| Compound | Space group | System | Functional | B0 [GPa] | experiment |
|---|---|---|---|---|---|
| TaWMo2N4 | P3m1 | - | PET-OMat-S (machine-learned potential) | 344 | - |
| Cu3Au-type AuAg₃ | - | - | CHGNet 0.3.0 (machine-learned potential) | 85 | - |
| Sn3Ge3N8 | R-3m | - | DFT (PBE) | 178 | - |
| Hg₂SeTe | No. 156 | - | SevenNet-l3i5 (machine-learned potential) | 37 | - |
| RuCoNiSi₆ | No. 44 | - | PET-OMat-S (machine-learned potential) | 163 | - |
| Ba₂CaTa₃O₉ | No. 123 | - | MACE-MPA-0 (machine-learned potential) | 170 | - |
| CaSnMoO₆ | No. 149 | - | MACE-MPA-0 (machine-learned potential) | 95 | - |
| TiTaMo₆ | No. 123 | - | SevenNet-l3i5 (machine-learned potential) | 223 | - |
| In₄SeS₃ | No. 156 | - | PET-OMAD-S+D3(BJ) (machine-learned potential) | 38 | - |
| Y₂ScGaN₄ | No. 10 | - | PET-MAD-S 1.6 (machine-learned potential) | 171 | - |
| zinc-blende InSb | F-43m | - | DFT-LDA | 46 | bulk modulus = 48 GPa (zincblende, low-temperature limit) |
| wurtzite AlAs | - | - | r²SCAN+D3(BJ) | 79 | AlAs (cubic, F-43m): bulk modulus = 78 GPa |
| FeAs2 | Pnnm | - | DFT (PBEsol) | 160 | - |
| Mg₂TeS | No. 123 | - | DFT (PBEsol) | 60 | - |
| HfMoN2 | P-6m2 | - | PET-OMAD-S (machine-learned potential) | 240 | - |
| GeTe | Pnma | - | rVV10 | 28 | GeTe (R3m): bulk modulus = 36.7 GPa (resonant ultrasound spectroscopy at room temperature) |
| Ba₂ZrPbO₆ | No. 123 | - | SevenNet-0 (machine-learned potential) | 120 | - |
| ScGa₂AlO₆ | No. 148 | R3̄ ordered phase, 100% dissimilar pairs | SevenNet-0 (machine-learned potential) | 201 | - |
| wurtzite HgTe | No. 186 | - | PET-OMAD-S (machine-learned potential) | 38 | HgTe (F-43m): bulk modulus = 45.5 GPa |
| B2 CoAl | - | - | r2SCAN meta-GGA | 196 | bulk modulus = 162 GPa (CsCl type) |
| TiIr₃O₈ | No. 10 | - | SevenNet-0 (machine-learned potential) | 241 | - |
| CdZn₅S₃Te₃ | No. 156 | - | PET-OMAD-S (machine-learned potential) | 55 | - |
| PdNiGeSi | No. 6 | - | SevenNet-0 (machine-learned potential) | 149 | - |
| TaMo₂GeSi₅ | No. 8 | - | MACE-MPA-0 (machine-learned potential) | 219 | - |